Calculations on a (100)-oriented Hf3Ge2 surface (#127) (7.1 Å film) with DFT-LDA yield a work function of 4.19 eV.
With DFT (PBE), we obtain for the (11-20) surface of CdZnSe2 (P3m1) (10.3 Å film) (remark: doubtful: it includes the strain energy of another functional's geometry) a surface energy of 0.27 J/m².
With PBEsol+D3, we obtain for rock-salt ZnO (#225) a volume of 9.5 Å³ per atom. In the lab, ZnO (P63mc) shows a volume of 11.90 Å³/atom (293 K, diffraction).
Calculations on a film, in (100) orientation, of Pt2GeSi (about 7 Å thick (on the ordered crystal's own axes), with Ti for the outermost Ge) with DFT (PBE) yield a density of states within about 0.2 eV of the Fermi level of 0.415 states/eV per atom.
With DFT (PBEsol), we obtain for the (100) facet of VO2(R) (9.1 Å film) a mean distance to the nearest neighbour of 1.831 Å, a distance between the film's outermost nuclei of 8.784 Å and a shortest distance between two atoms of 1.746 Å.
With r2SCAN meta-GGA, we obtain for a neutral Bi-on-Te antisite (site 4 of 4) in a sheet of Bi2InSbS2Te4 (20-atom cell) a height between the outermost atoms of 7.078 Å, a mean outward shift of the defect site's first shell of neighbours of -0.044 Å and a largest shift of a host atom of 0.073 Å.
With PET-MAD-S 1.6 (machine-learned potential), we obtain for a neutral Si vacancy (next to 5 Si, 1 Ta and 4 W) in TaW3Si8 (Pmmm) (24-atom cell, from the pure elements) a defect formation energy of 2.16 eV.
With DFT (PBE), we obtain for a (010)-oriented Ta2VC3 surface (#15) (13.9 Å film) a work function of 4.19 eV.